According to DFT-r2SCAN, La5InSn2 (space group I4/mcm) has an E_f of -0.74 eV atom⁻¹.
According to r2SCAN+rVV10, BiSe2 (space group C2/m) has an E_f of -0.33 eV atom⁻¹.
According to DFT-r2SCAN, NiSiTe (space group Pca21) has an E_f of -0.10 eV atom⁻¹.
At the DFT-r2SCAN level, V6PtIn (space group Pm-3) shows an E_f of -0.20 eV atom⁻¹.
According to DFT-r2SCAN, Na2Nb2(P2O7)3 (space group P6_3/m) has an E_f of -2.51 eV atom⁻¹.
At the DFT-r2SCAN level, La2Rh3IrSi4 (space group P-4m2) shows an E_f of -1.13 eV atom⁻¹.
According to DFT-r2SCAN, Ni2Sn3 (space group R-3c) has an E_f of -0.11 eV atom⁻¹.
At the DFT-r2SCAN level, NaSn(CO3)(PO4) (space group P2_1/m) shows an E_f of -1.97 eV atom⁻¹.
At the DFT-r2SCAN level, Y3MgCu2 (space group P4/mmm) shows an E_f of -0.18 eV atom⁻¹.
At the DFT-r2SCAN level, LaMgRhSi2 (space group I-4m2) shows an E_f of -0.78 eV atom⁻¹.
According to DFT-r2SCAN, Cs3Cr2O8H (space group C2/m) has an E_f of -2.00 eV atom⁻¹.
At the r2SCAN+rVV10 level, Fr2NaYbCl6 (space group Fm-3m) shows an E_f of -2.41 eV atom⁻¹.
At the DFT-r2SCAN level, HfCuB (space group Cmcm) shows an E_f of -0.60 eV atom⁻¹.
According to DFT-r2SCAN, SrPd2Sb (space group Pnma) has an E_f of -0.84 eV atom⁻¹.
At the DFT-r2SCAN level, BaPd2Ga2 (space group C2/c) shows an E_f of -0.72 eV atom⁻¹.
At the DFT-r2SCAN level, CaAu8Al2 (space group C2/m) shows an E_f of -0.39 eV atom⁻¹.
According to DFT-r2SCAN, Ba2LaPdO6 (space group Fm-3m) has an E_f of -2.30 eV atom⁻¹.
According to r2SCAN+rVV10, Ba3Pt4Bi4 (space group P-1) has an E_f of -0.76 eV atom⁻¹.
According to DFT-r2SCAN, ScGa2Al6 (space group C2/m) has an E_f of -0.13 eV atom⁻¹.
At the r2SCAN+rVV10 level, Ba2AmS6 (space group P4_2/nmc) shows an E_f of -1.69 eV atom⁻¹.
At the r2SCAN+rVV10 level, Ba3In4Bi4 (space group Immm) shows an E_f of -0.65 eV atom⁻¹.
At the r2SCAN+rVV10 level, FrGeCl3 (space group R3m) shows an E_f of -1.58 eV atom⁻¹.
According to DFT-r2SCAN, SrMn5As3 (space group Cmcm) has an E_f of -0.54 eV atom⁻¹.
At the r2SCAN+U+rVV10 level, RbBiMnCl6 (space group P-31c) shows an E_f of -1.57 eV atom⁻¹.
At the DFT-r2SCAN level, D023 hafnium trialuminide shows an E_f of -0.44 eV atom⁻¹. As measured, HfAl3 (I4/mmm) has a formation enthalpy of -148 kJ/mol, or -0.3835 eV/atom (powder, 300 K, high-temperature direct drop calorimetry).
At the DFT-r2SCAN level, Fe4ZnGa11 (space group P2/m) shows an E_f of -0.07 eV atom⁻¹.
According to DFT-r2SCAN, ZrSiSb (space group P4/nmm) has an E_f of -0.63 eV atom⁻¹.
According to DFT-r2SCAN, La2NbIr4Ge3 (space group P-4m2) has an E_f of -0.84 eV atom⁻¹.
According to DFT-r2SCAN, Ca3CuAg2 (space group Pnma) has an E_f of -0.23 eV atom⁻¹.
According to DFT-r2SCAN, Ba6Y2PtRu3O18 (space group P3m1) has an E_f of -2.46 eV atom⁻¹.
According to r2SCAN+U, CsGdNiO3 (space group Cmcm) has an E_f of -2.24 eV atom⁻¹.
According to DFT-r2SCAN, EuPdTl2 (space group Cmcm) has an E_f of -0.50 eV atom⁻¹.